With LDA, we obtain for Hg2SeTe in P3m1, trigonal a calculated band gap of 0.00 eV.

Measurements on bulk InS (Pnnm) find a band gap of 1.9 eV (single crystal, 300 K, optical measurements). With LDA, we obtain for a freestanding sheet of InS in P63/mmc, hexagonal (1 layer thick) a calculated band gap of 1.78 eV.

With PBE, we obtain for the (001) surface of YSc2N3 in Cmcm (4.7 Å film) a calculated band gap of 0.73 eV.

Calculations on a (111)-cut slab of Cs2GeCl6 (approx. thickness 11 Å, Ag instead of the outermost Cs) with PBE yield a calculated band gap of 1.59 eV.

Calculations on GaAlNaKTe4 in I222, orthorhombic with r²SCAN yield a calculated band gap of 1.27 eV.

Calculations on thortveitite (Sc2Si2O7) in C2/m with HSE03 yield a calculated band gap of 6.15 eV.

Calculations on a freestanding sheet of SnGeS2 in Pmc21, orthorhombic (N = 2 layers) with PBE0@PBE yield a calculated band gap of 2.04 eV.

Calculations on the (11-20) surface of Al2NP in P3m1 (5.2 Å film) with PBEsol yield a calculated band gap of 1.36 eV.

With PBE, we obtain for Li4Ge4TaNb3O20 in Pm, monoclinic a calculated band gap of 3.50 eV.

In experiments on ZnGeN2 (Pna21), the band gap is 3.4 eV (vapor-liquid-solid grown, photoluminescence). With optB88-vdW, we obtain for a (100)-oriented orthorhombic ZnGeN2 surface (thickness t = 8.3 Å) a calculated band gap of 1.09 eV.

Experiment gives bulk Pd (Fm-3m) a band gap of 0 eV (a metal, no gap). Calculations on a (111)-oriented face-centered cubic Pd surface (thickness t = 17.9 Å) with LDA yield a calculated band gap of 0.00 eV.

With PBE, we obtain for the (010) surface of HfTaSi in Amm2 (3.5 Å film) a calculated band gap of 0.00 eV.